{"formula": "In2Ag12AlGa", "sg": "I4/mmm", "xc": "AM05", "density of states within about 0.4 eV of the Fermi level [states/eV per atom]": 0.302}
{"formula": "U₂SbAsSe₂", "sg": "P2₁/m", "xc": "LDA", "remark": "doubtful: it includes the strain energy of another functional's geometry", "energy of formation [eV/atom]": -0.78}
{"formula": "K7TaAs4", "sg": "Pmn21", "xc": "HSE12", "calculated widest gap near the Fermi level [eV]": 2.054, "calculated gap between filled and empty levels [eV]": 2.054, "measured": "band gap = 1.8 eV"}
{"formula": "La2YB6", "sg": "R-3m", "xc": "GGA-PBEsol", "density of states within about 0.4 eV of the Fermi level [states/eV per atom]": 0.489, "shear modulus (Hill average) [GPa]": 94.96, "Young's modulus (Hill average) [GPa]": 231.0, "highest zone-centre vibration of the computed cell [cm⁻¹]": 668.6, "energy of mixing from YB2 and LaB2 in the P6/mmm structure [meV/atom]": 46.46, "Poisson's ratio (Hill average)": 0.216}
{"formula": "Sc₂RuBi", "sg": "P4/mmm", "case": "(1 1 0) facet, 4.6 Å slab", "xc": "GGA-PBEsol", "calculated band gap [eV]": 0.00}
{"formula": "Sr₂Pd₂Bi₃", "sg": "C2/m", "case": "(1 0 0) facet, 15.9 Å slab", "xc": "WC", "density of states within about 0.2 eV of the Fermi level [states/eV per atom]": 0.365}
{"formula": "Ba₂IrPdIn₄", "sg": "Amm2", "case": "(0 1 0) facet, 11.3 Å slab", "xc": "SCAN+rVV10", "work function [eV]": 3.53}
{"formula": "BaPd₂Al₃", "sg": "P6/mmm", "case": "Ni dopant on a Pd site, 1 out of 12", "xc": "r²SCAN", "substitution energy [eV]": 1.04}